DFT results

crystal	symmetry	experimental value	method	volume per atom [Å³ per atom]
La6As2TeS3	C2/m	-	r2SCAN+rVV10	28.0
Cs2CdTiS4	Fddd	-	r2SCAN+rVV10	31.6
Ti10Sb7	P-31m	-	r²SCAN	18.9
TbFe(CN)6·4H2O	Cmcm	-	r2SCAN+rVV10	11.9
BaPd4SnP2	P4/mmm	-	r²SCAN	20.5
Ba2HgF8	Immm	-	r²SCAN	15.2
rubidium chlorochromate	P21/c	volume = 20.33 Å³/atom (diffraction)	r²SCAN	20.4
KSbF6	Ia-3	-	r²SCAN	16.3
CuGaCOCl4	P-1	volume = 24.42 Å³/atom (288 K, diffraction)	r2SCAN+rVV10	22.7
V2WIr3	P4/mmm	-	r²SCAN	14.1
VW4Si3	I4/mcm	-	r²SCAN	13.9
SrPt3As	I4mm	-	r²SCAN	19.3